{"formula": "Sc₃ZnO", "sg": "Pm3̄m", "case": "neutral vacancy on the Sc sublattice (VSc), 40-atom cell, from the pure elements", "xc": "DFT (LDA)", "formation energy E_f [eV]": 2.2}
{"formula": "cuprous oxide (Cu₂O)", "sg": "Pn3̄m", "case": "substitutional Ge on the Cu site (GeCu), 3.12% Ge", "experiment": "undoped Cu2O (Pn-3m): band gap 2.1 eV (298 K)", "xc": "optB86b-vdW", "calculated largest spacing between adjacent energy levels near the Fermi level [eV]": 0.469, "calculated energy gap between occupied and unoccupied states [eV]": 0.000}
{"formula": "Mg3Gd", "sg": "Fm-3m", "xc": "DFT-HSE06", "remark": "not the ground state", "calculated band gap E_g [eV]": 0.0}
{"formula": "ZrCo₄P₂", "sg": "P4₂/mnm", "xc": "DFT-PBEsol", "volume per atom [Å^3/atom]": 12}
{"formula": "HgTl", "sg": "Pm3̄m", "case": "(110) surface, 8.0 Å film", "xc": "SG4", "specific surface energy [J m-2]": 0.3}
{"formula": "W2CoPt", "sg": "I4/mmm", "case": "(100) surface, 5.6 Å film", "xc": "BLYP", "remark": "doubtful", "average DOS within approximately ±0.2 eV of the Fermi level [states/eV per atom]": 1.237}
{"formula": "Nb₂CrFeRu₂", "sg": "C2/m", "xc": "DFT-r2SCAN", "remark": "doubtful: it includes the strain energy of another functional's geometry", "mixing enthalpy with respect to R3̄m Nb₂CrFe₃ and R3̄m Nb₂CrRu₃ [meV atom⁻¹]": -71.18}
{"formula": "Y₄AgSeS₂", "sg": "P2/m", "case": "substitutional Br on the S site (BrS) (site 2 of 2), 1 in 8", "xc": "DFT (LDA)", "average DOS within approximately ±0.4 eV of the Fermi level [states/eV per atom]": 0.551}
{"formula": "BaSrPt2Te2", "sg": "Imm2", "xc": "DFT-r2SCAN", "volume per atom [Å^3/atom]": 28}
{"formula": "SrAuAs", "sg": "P63/mmc", "case": "(11-20) surface, 8.9 Å film", "xc": "DFT (LDA)", "IP [eV]": 3.9}
{"formula": "rutile hafnium oxide", "experiment": "HfO2 (P21/c): volume 11.53 Å³/atom (diffraction)", "xc": "DFT-r2SCAN", "volume per atom [Å^3/atom]": 12}
{"formula": "Ag₃In", "sg": "P6₃/mmc", "case": "substitutional Sn on the In site (SnIn), 1 in 6", "xc": "r2SCAN+SOC", "average DOS within approximately ±0.4 eV of the Fermi level [states/eV per atom]": 0.300}
{"formula": "CoPdNi₂", "sg": "R3m", "case": "(112̄0) surface, 3.8 Å film", "xc": "DFT-r2SCAN", "work function [eV]": 4.4}
{"formula": "Ca5Au4Ge", "sg": "P4/mmm", "case": "(110) surface, 10.0 Å film", "xc": "DFT-r2SCAN", "average nearest-neighbor distance ⟨d_NN⟩ [Å]": 3.007, "z_max − z_min of the slab's atomic positions [Å]": 7.848, "shortest nearest-neighbor distance [Å]": 2.958}
{"formula": "Sc₅SiS₄", "sg": "I4/m", "xc": "DFT-PBEsol", "Θ_D (elastic) [K]": 529.4}
{"formula": "Zr4Pd4In2BiSb", "sg": "I-4", "xc": "DFT-r2SCAN", "harmonic average of the effective mass of holes over crystal directions [m_e]": 0.587, "mixing enthalpy with respect to I4̄2d Zr₂Pd₂InSb and I4̄2d Zr₂Pd₂InBi [meV atom⁻¹]": 0.557}